According to DFT (PBE), Li8HfO6 (space group R-3, rhombohedral) (remark: doubtful) has an electron effective mass of 1.57 electron masses.
According to DFT (PBE), RhCo (space group Imma) (remark: doubtful: it includes the strain energy of another functional's geometry) has an energy relative to the R-3m order of 0.186 meV/atom.
According to PET-OMat-S (machine-learned potential), V3WO8 (space group Cmmm, orthorhombic) has a shear modulus (Hill average) of 76.39 GPa, a Young's modulus (Hill average) of 202.2 GPa, a Poisson's ratio (Hill average) of 0.323, a longitudinal speed of sound in a polycrystal of 7.084 km/s, a transverse speed of sound in a polycrystal of 3.620 km/s and an elastic Debye temperature of 542.4 K.
According to DFT (r2SCAN), ordered Ge0.75Si0.25O2 (space group P2/m, monoclinic) has a formation energy of -2.11 eV per atom.
According to DFT (PBEsol), CoSe2 (space group Pa-3, cubic) (at the lattice parameters of CoTe2) has a magnetic moment of 0.33 μB per atom.
According to TPSS, Ba2YGaS5 (space group Cmc2_1, orthorhombic) (-1.5% (010) biaxial strain) has a calculated smallest direct gap of 1.898 eV.
At the PBE+U level, NaMnF3 (space group Pnma, orthorhombic) shows a largest spin moment on one atom of 4.660 μB.
When InS (Pnnm) is measured, the volume is 23.29 Å³/atom (diffraction). According to DFT (PBEsol), orthorhombic InS (space group Pnnm) has a volume of 23.1 Å³ per atom.